DFT results

Formula & Symmetry & Case & Theory & Calculated electronic band gap [eV] & observed \\
\hline
Sn2Cd2Se3Te & Pmmm & +2.25% biaxial strain in the (001) plane & DFT-LDA & 0.00 & - \\
HfSn2S3Se3 & Cm, #8 & - & GLLB-SC & 1.10 & - \\
TeO2 & P43212 & - & HSE06@PBE & 3.88 & optical gap = 3.69 eV (from a Tauc plot for an indirect gap, at room temperature, by diffuse reflectance, on a powder) \\
Hg4SSe3 & Cm & on the lattice of Cd4SSe3 & PBE+D3 & 0.00 & - \\
HfW3Mo2N6 & P-3m1 & at 16 GPa & GGA-PBE & 0.00 & - \\
rutile (titanium dioxide) & - & - & GW (G0W0 from LDA) & 3.13 & band gap = 3.0 eV (rutile, direct) \\
Cd2Zn3SeTe4 & R3m, #160 & pressurized to 1 GPa & B3LYP & 1.68 & - \\
delta-tantalum nitride & Fm-3m, #225 & - & SCAN & 0.00 & band gap = 0 eV (NaCl type, a metal, no gap) \\